Simulation summary

hybrid DFT (HSE06) predicts that V3Co2Ir (C2/m) has a density of states within about 0.4 eV of the Fermi level of 0.758 states/eV per atom, a highest zone-centre vibration of the computed cell of 291.9 cm⁻¹ and an energy of mixing from VIr and VCo in the P4/mmm structure of -12.05 meV/atom.
DFT (r2SCAN) gives ordered Mg0.4Zn0.6Se0.8Te0.2 (Imm2, orthorhombic) a lowest optical phonon at the zone centre (negative if imaginary) of 45.17 cm⁻¹, a mean electronic relative permittivity of 5.683 and a long-wavelength refractive index (mean over directions) of 2.384.
DFT (LDA) gives CuMoO4-III (P-1) (-4.5% biaxial strain in the (010) plane) (remark: not the ground state) a density of states within about 0.4 eV of the Fermi level of 0.409 states/eV per atom and a largest spin moment on one atom of 0.000 μB.
DFT (r2SCAN) gives CuRuHfSi2 (I-4m2, tetragonal) ((001) in-plane biaxial strain of +2.25%) a volume of 14.8 Å³ per atom.
DFT (r2SCAN) predicts that Bi3Rh4Zr4Sb (P-43m, cubic) has a hole mass (harmonic mean over directions) of 0.357 m_e, a highest zone-centre vibration of the computed cell of 209.1 cm⁻¹ and an energy of mixing from ZrRhSb and ZrRhBi in the F-43m structure of 1.422 meV/atom.
HISS gives GaPt2Ag4Si (P-6m2, hexagonal) a calculated band gap of 0.00 eV.
hybrid DFT (HSE06) predicts that Ga3Al2N4P (Cm) (-1% biaxial strain in the (010) plane) has a volume of 12.2 Å³ per atom.
hybrid DFT (HSE06) predicts that Ga3Ni3RuFe2Mn3 (Imm2, orthorhombic) has a density of states within about 0.4 eV of the Fermi level of 0.336 states/eV per atom, a spin polarisation near the Fermi level of -6.29 % and a largest spin moment on one atom of 4.026 μB.
hybrid DFT (HSE06) gives Sn2CdBeAs4 (I-42m, tetragonal) (remark: doubtful) a mean electron effective mass of 0.06 electron masses.
DFT (PBEsol) gives ScMgNO (Pmma, orthorhombic) (remark: without LO-TO splitting) a highest zone-center phonon frequency of 573 cm⁻¹.
PET-MAD-S 1.6 (machine-learned potential) gives ordered Cd0.5Mg0.5S0.75Se0.25 (Amm2, orthorhombic) a bulk modulus of 56 GPa.
TM gives MoVP2 (Imm2, orthorhombic) a density of states within about 0.2 eV of the Fermi level of 0.521 states/eV per atom and a mean Fermi velocity of 3.785 10⁵ m/s.
rVV10 gives TiSc2S4 (Cmmm, orthorhombic) (fixed Sc2HfS4 cell) a density of states within about 0.2 eV of the Fermi level of 0.614 states/eV per atom, a spin polarisation near the Fermi level of 44.26 % and a largest spin moment on one atom of 0.674 μB.
CAM-B3LYP gives PtRbO6I (P312, trigonal) a calculated band gap of 7.00 eV.
DFT (r2SCAN) gives BaAlInO4 (P63) a density of 4.830 g/cm³, a mean distance to the nearest neighbour of 1.948 Å, a lattice constant a of 5.448 Å, a lattice constant c of 9.178 Å, a mean distance from Al to its 4 nearest neighbours of 1.751 Å and a mean distance from In to its 4 nearest neighbours of 2.034 Å.
Measurements on unstrained SiC (4H, P63mc) find a thermal conductivity of 345 W/(m K) (single crystal, along c, 300 K, semi-insulating). Measurements on unstrained SiC (α, P63mc) find a thermal conductivity of 490 W/(m K) (300 K) and a thermal conductivity of 490 W/(m K) (in the basal plane). PET-MAD-S 1.6 (machine-learned potential) gives 8H-SiC (uniaxial strain ∥ [0001]: +1.5%) a mean lattice thermal conductivity at 300 K of 311.6 W/(m K), a lattice thermal conductivity across the c axis at 300 K of 343.6 W/(m K), a lattice thermal conductivity along the c axis at 300 K of 247.8 W/(m K) and a mean lattice thermal conductivity at 300 K with a single isotope of each element of 343.1 W/(m K).
OFR2 gives AlV (Cmmm, orthorhombic) a density of states within about 0.2 eV of the Fermi level of 0.592 states/eV per atom, a mean Fermi velocity of 3.697 10⁵ m/s, a Drude plasma energy (mean over directions) of 4.575 eV and a resistivity times mean free path, ρλ (mean over directions) of 11.77 10⁻¹⁶ Ω m².
DFT (PBEsol) gives BiTeF (P63mc, hexagonal) ((0001) in-plane biaxial strain of -2%) (remark: without LO-TO splitting) a highest zone-center phonon frequency of 223 cm⁻¹.
r2SCAN+rVV10 predicts that MoGeO2 (C2/m, monoclinic) has a bulk modulus of 160 GPa.
DFT (r2SCAN) gives SnGe2Si2C (P1) a formation energy of 0.23 eV per atom.
hybrid DFT (HSE06) predicts that Ga4ZrSc (F-43m, cubic) has a volume of 17.2 Å³ per atom.
DFT (r2SCAN) predicts that ZnIrCu2 (P4/mmm, tetragonal) has a formation energy of -0.10 eV per atom.
DFT (PBEsol) gives GaIn4BSb6 (C222, orthorhombic) a volume of 30.3 Å³ per atom.
DFT (r2SCAN) predicts that AgAuCuPSe4 (I-4) has a formation energy of -0.10 eV per atom.
In experiments on unstrained AlRu (Pm-3m), the volume is 13.39 Å³/atom (diffraction). PET-MAD-S 1.6 (machine-learned potential) predicts that B2 AlRu ((110) in-plane biaxial strain of -1%) has a volume of 13.1 Å³ per atom.
DFT (PBEsol) gives Al2CuHf (P4/mmm, tetragonal) a lowest optical phonon at the zone centre (negative if imaginary) of 114.0 cm⁻¹, a resistivity from phonons at 300 K (in the basal plane) of 13.24 μΩ cm, a resistivity from phonons at 300 K (along c) of 10.14 μΩ cm, an electron-phonon coupling constant λ of 0.247 and an electrons' mean free path at 300 K of 12.70 nm.
r2SCAN+D3(BJ) gives Hf2H4Se3S (Cm, monoclinic) a density of 5.069 g/cm³, a mean distance to the nearest neighbour of 1.860 Å, a lattice constant a of 18.28 Å, a lattice constant b of 3.727 Å, a lattice constant c of 6.443 Å and a β of the conventional cell of 109.9 °.
DFT (r2SCAN) predicts that SnPbSSe (R3m, rhombohedral) (remark: doubtful: the gap is so narrow that the bands may be inverted) has a mean electron effective mass of 0.20 electron masses.
Experimentally, ZnO (P63mc) has a thermal conductivity of 54 W/(m K) (single crystal, along c, 300 K). Experimentally, ZnO (wurtzite, P63mc) has a thermal conductivity of 60 W/(m K) (300 K) and a thermal conductivity of 60 W/(m K) (in the basal plane). DFT (r2SCAN) predicts that ZnO (I4/m) has a lowest optical phonon at the zone centre (negative if imaginary) of 71.17 cm⁻¹, a mean lattice thermal conductivity at 300 K of 12.29 W/(m K), a lattice thermal conductivity across the c axis at 300 K of 10.61 W/(m K), a lattice thermal conductivity along the c axis at 300 K of 15.66 W/(m K) and a mean lattice thermal conductivity at 300 K with a single isotope of each element of 12.72 W/(m K).
DFT (PBEsol) predicts that NaHTe (P21/m, monoclinic) (remark: without LO-TO splitting) has a highest zone-center phonon frequency of 1949 cm⁻¹.
EAM (force field) gives Al2Ag2Mg (C2/m, monoclinic) (remark: doubtful: it relaxed to a cell whose proportions differ from the given one's by over 8%; without LO-TO splitting) a highest zone-center phonon frequency of 250 cm⁻¹.
Measurements on Zn2SiO4 (willemite, R-3) find a density of 4 g/cm³. DFT (r2SCAN) gives Zn2SiO4 (Fd-3m, cubic) a density of 5.482 g/cm³, a mean distance to the nearest neighbour of 1.785 Å, a lattice constant a of 8.143 Å and a mean distance from Si to its 4 nearest neighbours of 1.660 Å.